PuOs2 (Fd-3m): calculated and measured properties

Lattice constant a: lab: 7.53 Å (diffraction) | calculated: PBEsol 7.47 Å
Volume: lab: 17.79 Å³/atom (diffraction) | calculated: PBEsol 17.37 Å³/atom; SevenNet-0 (machine-learned potential) 17.29 Å³/atom; r2SCAN 18.03 Å³/atom; SOGGA 17.14 Å³/atom